First-principles data

Li2HgSiSe4 in I-42m, No. 121 by GGA-PBEsol -> bulk modulus 38 GPa
Ti2WAl in P4/mmm, No. 123 by LDA -> bulk modulus 164 GPa
LaKSeTe in R3m, No. 160 by r²SCAN -> bulk modulus 30 GPa
SrMnP in P4/nmm, No. 129, at p = 4.5 GPa by r²SCAN (remark: doubtful) -> bulk modulus 62 GPa
ZrNb in Pmm2, No. 25, constrained to the TaNb lattice by GGA-PBEsol -> bulk modulus 177 GPa
BaIrGa2 in Cmmm, No. 65 by SevenNet-0 (machine-learned potential) -> bulk modulus 56 GPa
SrCaSSe in R3m, No. 160 by LDA -> bulk modulus 58 GPa
KNa2P in R3m, No. 160 by PET-MAD-S 1.6 (machine-learned potential) -> bulk modulus 16 GPa
Lu4Pd5In in P4/mmm, No. 123 by GGA-PBEsol -> bulk modulus 116 GPa
Ba7Al3O2 in Cmmm, No. 65 by GGA-PBEsol -> bulk modulus 34 GPa
Ti2Pt3Ni3 in Pmmm by EAM (force field) -> bulk modulus 186 GPa
Ba2UCoS6 in Fm-3m, No. 225 by GGA-PBEsol -> bulk modulus 82 GPa
HfMn2Zn3 in P4/mmm by HSE (remark: not the ground state) -> bulk modulus 85 GPa
Al6AsN5 in P31m, No. 157 by GGA-PBEsol -> bulk modulus 166 GPa
La4PTe2Se in P2/m by MACE-MPA-0 (machine-learned potential) -> bulk modulus 58 GPa
V4W5 in C2/m by PET-OMat-S (machine-learned potential) -> bulk modulus 241 GPa
CH4N2Se in P4/nmm, No. 129 by rev-vdW-DF2 -> bulk modulus 20 GPa
KTaO3 in Pm-3m, No. 221 by HSE -> bulk modulus 214 GPa; vs measured: bulk modulus = 230 GPa
La3Ag2NiSn3 in P-62m by HSE -> bulk modulus 68 GPa
NbRu2Cu in P4/mmm, No. 123 by PET-OMat-S (machine-learned potential) -> bulk modulus 217 GPa
rock-salt ZrN in Fm-3m by BEEF-vdW -> bulk modulus 244 GPa; vs measured: bulk modulus = 248 GPa
Au4Ag2Bi3 in C2/m, No. 12, constrained to the Au4Ag2In3 lattice by GGA-PBEsol -> bulk modulus 170 GPa
Yb2NiPdSb2 in P-4m2, No. 115 by SevenNet-l3i5 (machine-learned potential) -> bulk modulus 68 GPa
BaSi4O9 in C2, No. 5 by MACE-MPA-0 (machine-learned potential) -> bulk modulus 142 GPa